Simulation summary

hexagonal close-packed iridium, at a pressure of 5 GPa / GGA-PBEsol / volume 14.0 Å³/atom; vs lab value: Ir (Fm-3m) at ambient pressure: volume 14.15 Å³/atom (diffraction)
Cr₅VC₄ in No. 164 / GGA-PBEsol / volume 9.5 Å³/atom
Sn₂Ge₂SeTe₃ in No. 8, uniaxially strained by +0.8% along [001] / GGA-PBE / volume 29.6 Å³/atom
RuCoSi4 in R-3m / PET-OMat-S (machine-learned potential) / volume 14.0 Å³/atom
In5Ga3Se5S3 in Pm, +1% biaxial strain in the (001) plane / SevenNet-0+D3(BJ) (machine-learned potential) / volume 27.1 Å³/atom
thortveitite-type magnesium pyroarsenate in No. 12 / GGA-PBE / volume 12.5 Å³/atom; vs lab value: volume 11.77 Å³/atom (diffraction)
IrNiSi₄ in No. 123 / LDA / volume 13.9 Å³/atom
Cd₃ZnSSe₃ in No. 6, +1.6% equibiaxial strain in (001) / GGA-PBE / volume 27.7 Å³/atom
quartz-type gallium phosphate, -1.2% equibiaxial strain in (0001) / GGA-PBE / volume 13.3 Å³/atom; vs lab value: unstrained GaPO4 (P3121): volume 12.74 Å³/atom (293 K, diffraction)
NbO₂ (niobium dioxide) in No. 205 / r²SCAN / volume 10.8 Å³/atom; vs lab value: NbO2 (I41/a): volume 11.71 Å³/atom (diffraction)
InB5N6 in P-62m / rev-vdW-DF2 / volume 10.1 Å³/atom
RuCoPtSi6 in I4mm / GGA-PBE / volume 14.7 Å³/atom
Cr₂WMoN₄ in No. 8 / LAK (remark: doubtful: this method may have relaxed the cell to another structure than the given one) / volume 9.5 Å³/atom
EuSnNP in No. 156 / GGA-PBE / volume 23.3 Å³/atom
Al₆N₅Sb in No. 8 / r²SCAN / volume 13.5 Å³/atom
W3MoS8 in P-6m2, -3% biaxial strain in the (0001) plane / PBE+D3(BJ) / volume 16.5 Å³/atom